First-principles data

sodium bromate (NaBrO3) in P2_13 by SCAN -> lattice constant a 6.623 Å; vs experiment: a = 6.707 Å (single crystal, 298.2 K, X-ray diffraction)
BiCu3S3 in P212121 by GGA-PBEsol (remark: it relaxed far from the starting structure) -> lattice constant a 6.312 Å, lattice constant b 7.452 Å, lattice constant c 10.472 Å; vs experiment: a = 6.716, b = 7.723, c = 10.395 Å (diffraction, on the paper's own axes)
K2EuSiSe5 in P2_1/c by revPBE+D3 -> lattice constant a 11.585 Å, lattice constant b 9.672 Å, lattice constant c 8.733 Å, cell angle β 91.15 degrees
Sc5Si3 in P6_3/mcm by GGA-PBEsol -> lattice constant a 7.826 Å, lattice constant c 5.751 Å; vs experiment: a = 7.861, c = 5.812 Å (Mn5Si3 type)
K2CuIn3Se6 in C2/c by BEEF-vdW -> lattice constant a 11.760 Å, lattice constant b 11.767 Å, lattice constant c 21.872 Å, cell angle β 97.84 degrees
SiS2-type beryllium chloride by r²SCAN-L -> lattice constant a 5.314 Å, lattice constant b 9.892 Å, lattice constant c 5.227 Å; vs experiment: a = 5.285, b = 9.807, c = 5.227 Å (diffraction, on the paper's own axes)
B2 LuIr in Pm-3m by r²SCANh -> lattice constant a 3.335 Å; vs experiment: a = 3.33 Å (CsCl type)
In2BP3O12 in P6_3/m by r²SCAN -> lattice constant a 8.205 Å, lattice constant c 7.800 Å; vs experiment: a = 8.17, c = 7.737 Å (293 K, diffraction)
tetragonal BiOI in P4/nmm by r²SCAN -> lattice constant a 4.005 Å, lattice constant c 9.616 Å; vs experiment: a = 3.984, c = 9.128 Å (tetragonal)
LaAgSb2 in P4/nmm by HSE06+D3 -> lattice constant a 4.313 Å, lattice constant c 10.670 Å; vs experiment: a = 4.394, c = 10.868 Å (tetragonal layered, single crystal, 240 K, single-crystal X-ray diffraction)
lanthanum tetraboride (LaB4) in P4/mbm by GGA-PBEsol -> lattice constant a 7.265 Å, lattice constant c 4.152 Å; vs experiment: a = 7.323, c = 4.181 Å (tetragonal)
calcite-type gallium borate by r²SCAN+rVV10 -> lattice constant a 4.565 Å, lattice constant c 14.136 Å; vs experiment: a = 4.566, c = 14.176 Å (single crystal, 100 K, single-crystal X-ray diffraction)
B2 ScIr in Pm-3m by HSE06 -> lattice constant a 3.206 Å; vs experiment: a = 3.205 Å (CsCl type)
holmium orthoferrite (HoFeO3) in Pnma by RPBE -> lattice constant a 5.678 Å, lattice constant b 7.734 Å, lattice constant c 5.314 Å; vs experiment: a = 5.582, b = 7.585, c = 5.268 Å (orthorhombic perovskite, 7 K, Pnma setting, powder X-ray diffraction, on the paper's own axes)
NaCl-type ytterbium monoselenide by r²SCAN0 -> lattice constant a 5.941 Å; vs experiment: a = 5.932 Å (NaCl type, 298 K)
neodymium hexaboride (NdB6) in Pm-3m by PBE0 -> lattice constant a 4.118 Å; vs experiment: a = 4.128 Å